{"formula": "Pb4Cd2Te5Se", "sg": "No. 12", "case": "-1% (001) biaxial strain", "xc": "HSE06", "calculated lowest direct band-gap energy E_dir [eV]": 0.745, "strain energy per atom [meV atom⁻¹]": 1.275, "avg. in-plane stress (+ = tension) [GPa]": -0.651}
{"formula": "Cd3HgSe4", "sg": "No. 160", "xc": "DD-PBE0", "calculated lowest direct band-gap energy E_dir [eV]": 0.690}
{"formula": "PtGe2O4", "sg": "No. 14", "xc": "HSE06", "calculated lowest direct band-gap energy E_dir [eV]": 1.863, "median of the optical transition energies [eV]": 7.021}
{"formula": "trigonal Se", "xc": "r2SCAN+D3(BJ)", "calculated lowest direct band-gap energy E_dir [eV]": 1.269, "experimental value": "smallest direct gap 1.95 eV (at an unstated temperature)"}
{"formula": "KAt", "sg": "No. 194", "xc": "r2SCAN", "calculated lowest direct band-gap energy E_dir [eV]": 3.552}
{"formula": "MoW3Te8", "sg": "No. 44", "case": "+1% (010) biaxial strain", "xc": "PBE0", "calculated lowest direct band-gap energy E_dir [eV]": 1.903}
{"formula": "C2F6Se", "sg": "No. 11", "case": "under 4.5 GPa", "xc": "HSE06+D3", "calculated lowest direct band-gap energy E_dir [eV]": 4.448}
{"formula": "POCl3", "sg": "No. 31", "xc": "GW (G₀W₀@HSE06)", "calculated lowest direct band-gap energy E_dir [eV]": 8.950, "median of the optical transition energies [eV]": 14.78}